Computed values

PET-OMat-S (machine-learned potential) run on Sc2InYN4 [#10] finished: bulk modulus = 173 GPa
PET-OMAD-S (machine-learned potential) run on tetragonal HfO2 finished: volume = 10.9 Å³/atom [observed: HfO2 (P21/c): volume = 11.53 Å³/atom (diffraction)]
DFT (r2SCAN) run on Al2Ga2SiO8 [#12] finished: mean electronic relative permittivity = 3.179, long-wavelength refractive index (mean over directions) = 1.783
hybrid DFT (HSE06) run on MgBe2P2 [#164], lattice parameters set to MgBe2As2 values finished: calculated band gap = 1.40 eV
hybrid DFT (HSE06) run on La3BiS3 [C2/m] (remark: without LO-TO splitting) finished: highest zone-center phonon = 311 cm-1
DFT (r2SCAN) run on MgNiCuZn [#216], at 10 GPa finished: density of states within about 0.2 eV of the Fermi level = 0.378 states/eV per atom, mean Fermi velocity = 8.415 10⁵ m/s
B3PW91 run on Li2RaGeSe4 [#121] finished: calculated smallest direct gap = 2.831 eV
AM05 run on BaYSe2F [#123] (remark: doubtful: it includes the strain energy of another functional's geometry) finished: formation energy = -2.64 eV/atom
hybrid DFT (HSE06) run on Sr2OBr2 [#72] finished: calculated band gap = 4.72 eV
vdW-DF2 run on Mg2LaZn2 [#139] (remark: doubtful: the differences between the cells may be largely numerical noise or rounding; without LO-TO splitting) finished: highest zone-center phonon = 258 cm-1
DFT (r2SCAN) run on CaZn3SeTeS2 [Pmm2] finished: formation energy = -1.09 eV/atom
DFT (r2SCAN) run on BaSrMo2O8 [#6] (remark: without LO-TO splitting) finished: highest zone-center phonon = 924 cm-1 [observed: BaSrMo2O8 (alloy, I41/a): highest zone-centre phonon = 892 cm⁻¹ (FT-Raman)]
RPA@r2SCAN run on AuCrO2 [R-3m] (remark: not the ground state) finished: formation energy = -1.48 eV/atom
r2SCAN+D3(BJ)-ATM run on Y2C electride [R-3m], +1.6% biaxial strain in the (0001) plane finished: volume = 23.5 Å³/atom [observed: unstrained Y2C (R-3m): volume = 22.71 Å³/atom (diffraction)]
r2SCAN-L run on MgPd2In [#225] finished: density of states within about 0.2 eV of the Fermi level = 0.380 states/eV per atom, mean Fermi velocity = 9.620 10⁵ m/s
DFT-PBEsol run on La2W4SiGe3C2 [#107], ε_[110] = +0.8%, uniaxial finished: volume = 16.6 Å³/atom